Pb2CdSnS4 (P2/m, No. 10) was studied in MACE-MPA-0 (machine-learned potential), where its shear modulus (VRH average) equals 20.40 GPa, its Hill-averaged Young's modulus equals 54.25 GPa, its largest normal-mode wavenumber at the simulation cell's Brillouin-zone center equals 240.4 cm⁻¹, its VRH Poisson's ratio equals 0.330, its speed of sound (longitudinal, polycrystalline) equals 3.524 km s⁻¹ and its S-wave velocity of the polycrystalline material equals 1.776 km s⁻¹.
Ir2SiGeP2 (Pm, No. 6) (1/1 SL) was studied in DFT (r2SCAN), where its shear modulus (VRH average) equals 133.4 GPa, its Hill-averaged Young's modulus equals 325.6 GPa, its VRH Poisson's ratio equals 0.220, its speed of sound (longitudinal, polycrystalline) equals 6.182 km s⁻¹, its S-wave velocity of the polycrystalline material equals 3.705 km s⁻¹ and its Debye temperature (elastic) equals 488.7 K.
HfZrRu2N4 (P2/m, No. 10) was studied in PET-MAD-S 1.6 (machine-learned potential), where its shear modulus (VRH average) equals 153.0 GPa, its Hill-averaged Young's modulus equals 388.8 GPa, its largest normal-mode wavenumber at the simulation cell's Brillouin-zone center equals 651.1 cm⁻¹, its VRH Poisson's ratio equals 0.271, its speed of sound (longitudinal, polycrystalline) equals 6.854 km s⁻¹ and its S-wave velocity of the polycrystalline material equals 3.841 km s⁻¹.
FeCo2Ni2 (P4/n, No. 85) (2/2 SL) was studied in MEAM (force field), where its shear modulus (VRH average) equals 84.02 GPa, its Hill-averaged Young's modulus equals 221.1 GPa, its VRH Poisson's ratio equals 0.316, its speed of sound (longitudinal, polycrystalline) equals 6.011 km s⁻¹, its S-wave velocity of the polycrystalline material equals 3.120 km s⁻¹ and its Debye temperature (elastic) equals 464.7 K.
CaPt2BiSb (P2_1/m, No. 11) was studied in PET-MAD-S 1.6 (machine-learned potential), where its shear modulus (VRH average) equals 14.01 GPa, its Hill-averaged Young's modulus equals 39.76 GPa, its largest normal-mode wavenumber at the simulation cell's Brillouin-zone center equals 196.4 cm⁻¹, its VRH Poisson's ratio equals 0.419, its speed of sound (longitudinal, polycrystalline) equals 3.075 km s⁻¹ and its S-wave velocity of the polycrystalline material equals 1.148 km s⁻¹.
Within PET-OMat-S (machine-learned potential), Sr2Fe2BiAsN (Cm, No. 8) (1/1 SL) (remark: not the ground state) is found to have a shear modulus (VRH average) of 28.34 GPa, a Hill-averaged Young's modulus of 72.29 GPa, a largest normal-mode wavenumber at the simulation cell's Brillouin-zone center of 789.5 cm⁻¹, a VRH Poisson's ratio of 0.276, a speed of sound (longitudinal, polycrystalline) of 3.722 km s⁻¹ and a S-wave velocity of the polycrystalline material of 2.072 km s⁻¹.
Within SevenNet-l3i5 (machine-learned potential), La2NiPtGe4 (Amm2, No. 38) (1/1 SL) is found to have a shear modulus (VRH average) of 27.81 GPa, a Hill-averaged Young's modulus of 75.35 GPa, a largest normal-mode wavenumber at the simulation cell's Brillouin-zone center of 228.5 cm⁻¹, a VRH Poisson's ratio of 0.354, a speed of sound (longitudinal, polycrystalline) of 3.861 km s⁻¹ and a S-wave velocity of the polycrystalline material of 1.834 km s⁻¹.
MgCdZn2Se4 (Pmm2) was studied in PET-OMAD-S (machine-learned potential), where its shear modulus (VRH average) equals 19.17 GPa, its Hill-averaged Young's modulus equals 51.49 GPa, its VRH Poisson's ratio equals 0.343, its speed of sound (longitudinal, polycrystalline) equals 4.043 km s⁻¹, its S-wave velocity of the polycrystalline material equals 1.976 km s⁻¹ and its Debye temperature (elastic) equals 227.0 K.
Co2Cu3Pd3 (Pmmm, No. 47) (1/1 SL) was studied in EAM (force field) (remark: doubtful: it relaxed to a cell whose proportions differ from the given one's by over 8%), where its shear modulus (VRH average) equals 46.52 GPa, its Hill-averaged Young's modulus equals 126.3 GPa, its VRH Poisson's ratio equals 0.358, its speed of sound (longitudinal, polycrystalline) equals 4.562 km s⁻¹, its S-wave velocity of the polycrystalline material equals 2.148 km s⁻¹ and its Debye temperature (elastic) equals 306.7 K.
Rh2Cu3Ni3 (Pmmm, No. 47) (1/1 SL) was studied in PET-OMat-S (machine-learned potential), where its shear modulus (VRH average) equals 66.92 GPa, its Hill-averaged Young's modulus equals 178.8 GPa, its VRH Poisson's ratio equals 0.336, its speed of sound (longitudinal, polycrystalline) equals 5.243 km s⁻¹, its S-wave velocity of the polycrystalline material equals 2.608 km s⁻¹ and its Debye temperature (elastic) equals 379.8 K.
ZrPdCuIn (P4_2/mmc, No. 131) was studied in MACE-MPA-0 (machine-learned potential), where its shear modulus (VRH average) equals 46.90 GPa, its Hill-averaged Young's modulus equals 124.9 GPa, its C11 equals 201.8 GPa, its C12 equals 62.22 GPa, its C13 equals 107.9 GPa and its C33 equals 156.0 GPa.
In experiments on HgTe (F-43m), the shear modulus is 14.7 GPa and the Young's modulus is 39.4 GPa (290 K, Hill average from single-crystal stiffnesses). wurtzite HgTe (P63mc) was studied in DFT (PBEsol), where its shear modulus (VRH average) equals 13.69 GPa, its Hill-averaged Young's modulus equals 37.01 GPa, its C11 equals 60.97 GPa, its C12 equals 35.55 GPa, its C13 equals 27.00 GPa and its C33 equals 72.58 GPa.
Within SevenNet-l3i5 (machine-learned potential), CoPdMnNi (R3m, No. 160) (1/1 SL) is found to have a shear modulus (VRH average) of 52.25 GPa, a Hill-averaged Young's modulus of 140.9 GPa, a largest normal-mode wavenumber at the simulation cell's Brillouin-zone center of 301.5 cm⁻¹, a VRH Poisson's ratio of 0.348, a speed of sound (longitudinal, polycrystalline) of 4.942 km s⁻¹ and a S-wave velocity of the polycrystalline material of 2.387 km s⁻¹.
Within SevenNet-0 (machine-learned potential), Co4NiPt (P2_1/m, No. 11) (4/4 SL) is found to have a shear modulus (VRH average) of 60.26 GPa, a Hill-averaged Young's modulus of 164.7 GPa, a VRH Poisson's ratio of 0.366, a speed of sound (longitudinal, polycrystalline) of 4.979 km s⁻¹, a S-wave velocity of the polycrystalline material of 2.286 km s⁻¹ and a Debye temperature (elastic) of 337.4 K.
Cu4SnGeS2Te4 (Pmm2) (1 + 1 superlattice) was studied in PET-OMat-S (machine-learned potential), where its shear modulus (VRH average) equals 20.17 GPa, its Hill-averaged Young's modulus equals 53.59 GPa, its VRH Poisson's ratio equals 0.328, its speed of sound (longitudinal, polycrystalline) equals 3.761 km s⁻¹, its S-wave velocity of the polycrystalline material equals 1.901 km s⁻¹ and its Debye temperature (elastic) equals 216.2 K.
Within PET-OMat-S (machine-learned potential), TiNb4In (Amm2, No. 38) is found to have a shear modulus (VRH average) of 32.37 GPa, a Hill-averaged Young's modulus of 90.22 GPa, a largest normal-mode wavenumber at the simulation cell's Brillouin-zone center of 226.7 cm⁻¹, a VRH Poisson's ratio of 0.394, a speed of sound (longitudinal, polycrystalline) of 4.829 km s⁻¹ and a S-wave velocity of the polycrystalline material of 2.022 km s⁻¹.
Within MACE-MPA-0 (machine-learned potential), BeHgSiGeAs4 (P2, No. 3) (2/2 SL) is found to have a shear modulus (VRH average) of 27.16 GPa, a Hill-averaged Young's modulus of 71.69 GPa, a VRH Poisson's ratio of 0.320, a speed of sound (longitudinal, polycrystalline) of 4.286 km s⁻¹, a S-wave velocity of the polycrystalline material of 2.206 km s⁻¹ and a Debye temperature (elastic) of 259.8 K.
Within EAM (force field), Fe2Pt3Ni (P4/mmm, No. 123) is found to have a shear modulus (VRH average) of 55.81 GPa, a Hill-averaged Young's modulus of 153.9 GPa, a C11 of 313.3 GPa, a C12 of 148.4 GPa, a C13 of 195.1 GPa and a C33 of 223.4 GPa.
CoAgCu4 (Amm2, No. 38) (1/1 SL) was studied in EAM (force field), where its shear modulus (VRH average) equals 26.52 GPa, its Hill-averaged Young's modulus equals 74.16 GPa, its largest normal-mode wavenumber at the simulation cell's Brillouin-zone center equals 246.0 cm⁻¹, its VRH Poisson's ratio equals 0.399, its speed of sound (longitudinal, polycrystalline) equals 4.166 km s⁻¹ and its S-wave velocity of the polycrystalline material equals 1.711 km s⁻¹.
Ta5V5Cu2 (Pmmm, No. 47) (1/1 SL) was studied in PET-OMAD-S (machine-learned potential), where its shear modulus (VRH average) equals 37.21 GPa, its Hill-averaged Young's modulus equals 104.0 GPa, its VRH Poisson's ratio equals 0.398, its speed of sound (longitudinal, polycrystalline) equals 4.287 km s⁻¹, its S-wave velocity of the polycrystalline material equals 1.764 km s⁻¹ and its Debye temperature (elastic) equals 241.6 K.
Nb4MoCo3 (P4/mmm) was studied in PET-OMat-S (machine-learned potential), where its shear modulus (VRH average) equals 52.11 GPa, its Hill-averaged Young's modulus equals 142.0 GPa, its C11 equals 259.6 GPa, its C12 equals 141.2 GPa, its C13 equals 144.8 GPa and its C33 equals 190.4 GPa.
Within SevenNet-0+D3(BJ) (machine-learned potential), Sr2Ag2Bi2Se3S3 (Pm, No. 6) (1/1 SL) is found to have a shear modulus (VRH average) of 16.18 GPa, a Hill-averaged Young's modulus of 42.83 GPa, a largest normal-mode wavenumber at the simulation cell's Brillouin-zone center of 236.7 cm⁻¹, a VRH Poisson's ratio of 0.324, a speed of sound (longitudinal, polycrystalline) of 3.142 km s⁻¹ and a S-wave velocity of the polycrystalline material of 1.605 km s⁻¹.
Within PET-OMAD-S (machine-learned potential), CdHgMg4S2Te3Se (Cm, No. 8) (1/1 SL) is found to have a shear modulus (VRH average) of 13.18 GPa, a Hill-averaged Young's modulus of 35.87 GPa, a largest normal-mode wavenumber at the simulation cell's Brillouin-zone center of 346.5 cm⁻¹, a VRH Poisson's ratio of 0.361, a speed of sound (longitudinal, polycrystalline) of 3.664 km s⁻¹ and a S-wave velocity of the polycrystalline material of 1.710 km s⁻¹.
Sc3InSe6 (R3, No. 146) was studied in PET-OMat-S (machine-learned potential), where its shear modulus (VRH average) equals 24.72 GPa, its Hill-averaged Young's modulus equals 65.46 GPa, its C11 equals 95.42 GPa, its C12 equals 44.76 GPa, its C13 equals 45.94 GPa and its C33 equals 93.68 GPa.
Within MACE-MPA-0 (machine-learned potential), Ti4Ir (I4/m, No. 87) is found to have a shear modulus (VRH average) of 52.70 GPa, a Hill-averaged Young's modulus of 142.5 GPa, a C11 of 222.7 GPa, a C12 of 126.0 GPa, a C13 of 128.9 GPa and a C33 of 233.9 GPa.
MnCu4ZnGa2 (P4/mmm, No. 123) was studied in MACE-MPA-0 (machine-learned potential), where its shear modulus (VRH average) equals 29.16 GPa, its Hill-averaged Young's modulus equals 80.23 GPa, its C11 equals 151.1 GPa, its C12 equals 70.40 GPa, its C13 equals 104.2 GPa and its C33 equals 109.6 GPa.
BaSrMg6Ag4 (Pmma, No. 51) (2/2 SL) was studied in PET-OMat-S (machine-learned potential), where its shear modulus (VRH average) equals 16.77 GPa, its Hill-averaged Young's modulus equals 43.59 GPa, its VRH Poisson's ratio equals 0.299, its speed of sound (longitudinal, polycrystalline) equals 3.663 km s⁻¹, its S-wave velocity of the polycrystalline material equals 1.960 km s⁻¹ and its Debye temperature (elastic) equals 221.6 K.
Within MACE-MPA-0 (machine-learned potential), Cu2Zn2Ge (P-3m1, No. 164) is found to have a shear modulus (VRH average) of 26.46 GPa, a Hill-averaged Young's modulus of 72.08 GPa, a C11 of 131.4 GPa, a C12 of 76.73 GPa, a C13 of 51.39 GPa and a C33 of 160.2 GPa.
Within PET-OMat-S (machine-learned potential), CrMoGe2O4 (R-3m, No. 166) (1/1 SL) (remark: doubtful: it relaxed to a cell whose proportions differ from the given one's by over 8%) is found to have a shear modulus (VRH average) of 37.05 GPa, a Hill-averaged Young's modulus of 99.68 GPa, a C11 of 174.0 GPa, a C12 of 82.84 GPa, a C13 of 59.70 GPa and a C33 of 214.6 GPa.
Cd2Ti4SiC (P2/m, No. 10) (1/1 SL) was studied in PET-OMAD-S (machine-learned potential), where its shear modulus (VRH average) equals 33.09 GPa, its Hill-averaged Young's modulus equals 87.81 GPa, its VRH Poisson's ratio equals 0.327, its speed of sound (longitudinal, polycrystalline) equals 4.747 km s⁻¹, its S-wave velocity of the polycrystalline material equals 2.408 km s⁻¹ and its Debye temperature (elastic) equals 315.0 K.
HfSnPb (C2/m, No. 12) (2/2 SL) was studied in PET-MAD-S 1.6 (machine-learned potential), where its shear modulus (VRH average) equals 24.61 GPa, its Hill-averaged Young's modulus equals 66.71 GPa, its VRH Poisson's ratio equals 0.355, its speed of sound (longitudinal, polycrystalline) equals 3.064 km s⁻¹, its S-wave velocity of the polycrystalline material equals 1.451 km s⁻¹ and its Debye temperature (elastic) equals 168.8 K.
CdHgTe2 (P3m1, No. 156) (1/1 SL) was studied in DFT (r2SCAN), where its shear modulus (VRH average) equals 13.47 GPa, its Hill-averaged Young's modulus equals 36.33 GPa, its VRH Poisson's ratio equals 0.349, its speed of sound (longitudinal, polycrystalline) equals 2.951 km s⁻¹, its S-wave velocity of the polycrystalline material equals 1.423 km s⁻¹ and its Debye temperature (elastic) equals 145.0 K.